According to PBE, CuAu2Sb2 [I4/mmm] (on the lattice of LiAu2Sb2) has a near-Fermi-level density of states (DOS, window half-width ≈ 0.2 eV) of 0.467 states/eV per atom. According to LDA, GeBiSbSe<sub>4</sub> [R3m] has a near-Fermi-level density of states (DOS, window half-width ≈ 0.2 eV) of 0.370 states/eV per atom. According to LDA, AgCuCoSn [F-43m] has a near-Fermi-level density of states (DOS, window half-width ≈ 0.2 eV) of 0.714 states/eV per atom, a mean Fermi velocity ⟨v<sub>F</sub>⟩ of 4.567 10⁵ m/s, a spin polarization near the Fermi level of -21.43 % and a largest on-site spin moment of 0.398 μB. According to WC, PdAuSn8 [C222] (+0.75% biaxial strain in the (001) plane) (remark: doubtful) has a near-Fermi-level density of states (DOS, window half-width ≈ 0.2 eV) of 0.417 states/eV per atom. According to PBE, MnNbP2 [P-3m1] has a near-Fermi-level density of states (DOS, window half-width ≈ 0.2 eV) of 0.574 states/eV per atom, a mean Fermi velocity ⟨v<sub>F</sub>⟩ of 3.012 10⁵ m/s, a spin polarization near the Fermi level of -12.73 % and a largest on-site spin moment of 1.978 μB. At the rVV10 level, PtNi [R-3m] shows a near-Fermi-level density of states (DOS, window half-width ≈ 0.2 eV) of 1.370 states/eV per atom, a mean Fermi velocity ⟨v<sub>F</sub>⟩ of 3.462 10⁵ m/s, a spin polarization near the Fermi level of -61.35 % and a largest on-site spin moment of 0.778 μB. Measurements on Ni0.5Pt0.5 (alloy, Fm-3m) find an ordered moment of 0.28 μB (for Ni, magnetic diffuse neutron scattering). According to WC, TaNbO<sub>4</sub> [Cmmm] has a near-Fermi-level density of states (DOS, window half-width ≈ 0.2 eV) of 0.486 states/eV per atom. At the PBE level, LuPrSn<sub>6</sub> [P4/mmm] (+1.6% (001) biaxial strain) shows a near-Fermi-level density of states (DOS, window half-width ≈ 0.2 eV) of 0.950 states/eV per atom, a spin polarization near the Fermi level of 45.16 %, a largest on-site spin moment of 2.112 μB, an elastic strain energy of 1.798 meV/atom and an average in-plane stress (tensile positive) of 0.899 GPa. At the PBE level, W<sub>3</sub>GeSi<sub>5</sub> [Cm] (-3% (010) biaxial strain) (remark: doubtful) shows a near-Fermi-level density of states (DOS, window half-width ≈ 0.2 eV) of 0.087 states/eV per atom. At the PBE level, HfTi<sub>3</sub>MoN<sub>5</sub> [R3m] shows a near-Fermi-level density of states (DOS, window half-width ≈ 0.2 eV) of 0.470 states/eV per atom. At the r2SCAN level, L12 Fe<sub>3</sub>Ga shows a near-Fermi-level density of states (DOS, window half-width ≈ 0.2 eV) of 0.400 states/eV per atom, a mean Fermi velocity ⟨v<sub>F</sub>⟩ of 3.587 10⁵ m/s, a spin polarization near the Fermi level of -42.80 %, an arithmetic mean of the Voigt and Reuss shear moduli of 60.79 GPa, an E<sub>Hill</sub> of 163.2 GPa and an elastic constant C<sub>11</sub> of 196.2 GPa. At the LAK level, HfZrN<sub>2</sub> [P4/mmm] (+0.8% (001) biaxial strain) shows a near-Fermi-level density of states (DOS, window half-width ≈ 0.2 eV) of 0.303 states/eV per atom and a mean Fermi velocity ⟨v<sub>F</sub>⟩ of 10.28 10⁵ m/s. According to PBE, Ti<sub>3</sub>NiSi<sub>4</sub> [Pm] (ε<sub>biax</sub> = +2% in the (001) plane, all other strains zero) has a near-Fermi-level density of states (DOS, window half-width ≈ 0.2 eV) of 0.527 states/eV per atom, an elastic strain energy of 11.41 meV/atom and an average in-plane stress (tensile positive) of 6.008 GPa. At the revTPSS level, MnCoNiGe [F-43m] shows a near-Fermi-level density of states (DOS, window half-width ≈ 0.2 eV) of 0.837 states/eV per atom, a mean Fermi velocity ⟨v<sub>F</sub>⟩ of 3.048 10⁵ m/s, a spin polarization near the Fermi level of -47.20 % and a largest on-site spin moment of 3.304 μB. According to r2SCAN, Ta3Nb3Si4 [Amm2] (+1.6% biaxial strain in the (001) plane) has a near-Fermi-level density of states (DOS, window half-width ≈ 0.2 eV) of 0.581 states/eV per atom, an elastic strain energy of 9.442 meV/atom and an average in-plane stress (tensile positive) of 5.930 GPa. At the PBEsol level, ScTi<sub>2</sub>BiO<sub>6</sub> [R3] shows a near-Fermi-level density of states (DOS, window half-width ≈ 0.2 eV) of 0.483 states/eV per atom. At the LDA level, ScHfCu<sub>2</sub> [P4/mmm] shows a near-Fermi-level density of states (DOS, window half-width ≈ 0.2 eV) of 1.064 states/eV per atom. According to PBE, NiAs-type chromium monoantimonide has a near-Fermi-level density of states (DOS, window half-width ≈ 0.2 eV) of 0.525 states/eV per atom, a mean Fermi velocity ⟨v<sub>F</sub>⟩ of 4.975 10⁵ m/s, a spin polarization near the Fermi level of 26.32 % and a largest on-site spin moment of 3.214 μB. Measurements on CrSb (P63/mmc) find an ordered moment of 2.7 μB (hexagonal, for Cr, neutron diffraction). According to MS2, Sn<sub>2</sub>Ge<sub>5</sub>C [P3m1] has a near-Fermi-level density of states (DOS, window half-width ≈ 0.2 eV) of 0.083 states/eV per atom. At the PBEsol level, LiCdH<sub>2</sub> [P4/mmm] (at 2.5 gigapascals) shows a near-Fermi-level density of states (DOS, window half-width ≈ 0.2 eV) of 0.165 states/eV per atom and a mean Fermi velocity ⟨v<sub>F</sub>⟩ of 9.409 10⁵ m/s. According to r2SCAN, orthorhombic NiGe [Pnma] (-3% biaxial strain in the (010) plane) has a near-Fermi-level density of states (DOS, window half-width ≈ 0.2 eV) of 0.277 states/eV per atom. According to LDA, Ti4VCN4 [Immm] has a near-Fermi-level density of states (DOS, window half-width ≈ 0.2 eV) of 0.469 states/eV per atom. At the LDA level, TaSnS<sub>2</sub>Se<sub>2</sub> [C2/m] shows a near-Fermi-level density of states (DOS, window half-width ≈ 0.2 eV) of 0.344 states/eV per atom. According to WC, AuAg3In [R3m] (+1.5% biaxial strain in the (0001) plane) has a near-Fermi-level density of states (DOS, window half-width ≈ 0.2 eV) of 0.321 states/eV per atom.